Calculations on Zn3MgO4 in #215 with DD-r2SCANH with spin-orbit coupling yield a computed band gap of 4.17 eV. When Mg0.25Zn0.75O (alloy, wurtzite, P63mc) is measured, the band gap is 3.8 eV (film, 300 K, optical absorption). With r²SCAN, we obtain for Al3CuHfSc in #160 (remark: the magnetic order is undecided) a largest atomic moment of 0.29 μB, a magnetisation of 0.11 T, a size of the spin polarisation at Fermi level of 17 % and a lead of parallel spins over the best other order of 2 meV per magnetic atom. With r²SCAN, we obtain for Ta2O5 in #62 a formation energy of -3.02 eV/atom. Experimentally, Ta2O5 (phase not stated) has a formation enthalpy of -2100 kJ/mol, or -3.1 eV/atom (298 K). Calculations on Li5GaGe2O8 in P21 with r²SCAN yield a volume of 10.8 Å³/atom. With r²SCAN, we obtain for Nb6PdAu in Pm-3 a formation energy of -0.14 eV/atom. With r²SCAN, we obtain for ScBiO4 in #65 a shear modulus of 79 GPa and a Young's modulus of 205 GPa. Calculations on barytocalcite BaCaC2O6 with r²SCAN yield a bulk modulus of 64 GPa. As measured, BaCaC2O6 (P21/m) has a bulk modulus of 57 GPa (barytocalcite, monoclinic, single crystal, 300 K, high-pressure single-crystal and powder XRD). Calculations on IrZn in P-6m2 (face: (0 0 1)) with PBEsol, with faces that a learned potential relaxed and DFT didn't yield a formation energy of a 5 nm particle, from slabs that a learned potential relaxed and DFT didn't of 0.080 eV per atom. With HSE, we obtain for Ba5(BO3)3Br in P63 a computed least direct gap of 4.66 eV. With r²SCAN, we obtain for the PtRe5B (021) surface in #63 a surface energy of 3.02 J/m2. Calculations on Mn8Ca7Si17O48 in #1 with r2SCAN+U (remark: the magnetic order is undecided) yield a largest atomic moment of 4.24 μB, a magnetisation of 0.12 T and a lead of parallel spins over the best other order of -10 meV per magnetic atom. Calculations on HgTe in Pa-3 with r2SCAN+rVV10 yield a bulk modulus of 42 GPa. Experiment gives HgTe (F-43m) a bulk modulus of 45.5 GPa. Calculations on Cu2O in #12 with r2SCAN+U+rVV10 yield a volume of 12.5 Å³/atom. As measured, Cu2O (Pn-3m) has a volume of 12.96 Å³/atom (diffraction). With r²SCAN, we obtain for MgBaSi4O10 in #130 a magnetic moment of 0.00 μB/atom. With a learned potential, on slabs that it relaxed and DFT didn't, we obtain for calcium ferrite (Fe2CaO4) a mean surface energy of the equilibrium shape, from slabs that a learned potential relaxed and DFT didn't of 1.47 J/m², a share of the equilibrium shape on its main form of face, from slabs that a learned potential relaxed and DFT didn't of 35 %, a flatness of the equilibrium shape, from slabs that a learned potential relaxed and DFT didn't of 1.14, an elongation of the equilibrium shape, from slabs that a learned potential relaxed and DFT didn't of 1.01 and a sphericity of the equilibrium shape, from slabs that a learned potential relaxed and DFT didn't of 0.95. Calculations on VTiO4 in #109 (start: r²SCAN+U) with spin-polarised G₀W₀@r2SCAN+U yield a margin from the conduction edge up to the lowest empty d level by G0W0 from r2SCAN+U of 0.00 eV. Calculations on GeSbTe in #156 with r2SCAN+rVV10 yield a density of 6.20 g/cm³, an energy above competing phases of 50 meV/atom and a cohesive energy of 3.13 eV/atom. With r²SCAN, we obtain for BeNiNb4Ta4Si2 in #75 a bulk modulus of 208 GPa. Calculations on Nb in Pnma with r²SCAN yield a shear modulus of 32 GPa and a Young's modulus of 91 GPa. When Nb (Im-3m) is measured, the shear modulus is 37.7 GPa. When Nb (bcc, Im-3m) is measured, the Young's modulus is 110 GPa. Calculations on Ga2P2HCl in Pmn21 with r2SCAN+rVV10 yield a density of 3.34 g/cm³, an energy above competing phases of 16 meV/atom and a cohesive energy of 3.42 eV/atom. With r²SCAN, we obtain for SrBaO2 in #166 a shear modulus of 46 GPa and a Young's modulus of 117 GPa. With r2SCAN+U, we obtain for VGaO3 in #2 a bulk modulus of 176 GPa. With r²SCAN, we obtain for the Sc5AsSe4 (010) surface in #71 (remark: on (010), N next to Sc, H to As and Sc) a barrier to splitting adsorbed NH3 in r2SCAN of 1.64 eV, a barrier to splitting gaseous NH3 in r2SCAN of 0.65 eV and a transition-state energy for splitting NH3 in r2SCAN of 0.65 eV. With r2SCAN, against HSE06's band edges, we obtain for the B_Si defect in ZnAgKSiO4 in #7 a defect's acceptor level, above the valence-band top of 1.57 eV and a defect's deepest level, from the nearer band edge of 1.57 eV.